Calculated properties

PBEsol run on trigonal ordered Sn0.5Ge0.5 (P3m1, #156), +1.5% biaxial (11-20) strain at constant perpendicular cell length (remark: without LO-TO splitting) finished: highest phonon wavenumber at q = 0 (without LO–TO splitting) = 237 1/cm
r2SCAN run on NbW2Mo9 (Immm), +0.75% biaxial strain in the (010) plane (remark: without LO-TO splitting) finished: highest phonon wavenumber at q = 0 (without LO–TO splitting) = 270 1/cm
r²SCAN+rVV10 run on hexagonal BN (P-6m2, #187), -3% [1-100] uniaxial strain (remark: without LO-TO splitting) finished: highest phonon wavenumber at q = 0 (without LO–TO splitting) = 1461 1/cm [observed: unstrained BN (hexagonal, P63/mmc): highest zone-centre phonon = 1370 cm⁻¹ (Lorentz oscillator parameters from literature infrared data)]
EAM (force field) run on tetragonal Pt5Cu4 (I4/mmm, #139) (remark: without LO-TO splitting) finished: highest phonon wavenumber at q = 0 (without LO–TO splitting) = 208 1/cm
HISS run on NbTi5C6 (P-3m1) (remark: without LO-TO splitting) finished: highest phonon wavenumber at q = 0 (without LO–TO splitting) = 785 1/cm
PBEsol run on SrMgTe2 (R-3m) (remark: without LO-TO splitting) finished: highest phonon wavenumber at q = 0 (without LO–TO splitting) = 218 1/cm
r2SCAN run on orthorhombic Sc2InN3 (Immm, #71), ε_biax = -1.6% in the (010) plane (remark: without LO-TO splitting) finished: highest phonon wavenumber at q = 0 (without LO–TO splitting) = 595 1/cm
PBEsol run on Zn2SbTe (Amm2) (remark: without LO-TO splitting) finished: highest phonon wavenumber at q = 0 (without LO–TO splitting) = 169 1/cm
PBEsol run on orthorhombic ordered SnS1.5Se0.5 (Ima2, #46), ε_biax = -1% in the (001) plane (remark: without LO-TO splitting) finished: highest phonon wavenumber at q = 0 (without LO–TO splitting) = 308 1/cm
r2SCAN run on SrYScTe4 (P2/m) (remark: without LO-TO splitting) finished: highest phonon wavenumber at q = 0 (without LO–TO splitting) = 224 1/cm
N12 run on tetragonal Nb2CuGe (P4/mmm, #123) (remark: without LO-TO splitting) finished: highest phonon wavenumber at q = 0 (without LO–TO splitting) = 277 1/cm
HSEsol run on tetragonal LaAg2Al2 (I4/mmm, #139), pressure: 6 GPa (remark: without LO-TO splitting) finished: highest phonon wavenumber at q = 0 (without LO–TO splitting) = 386 1/cm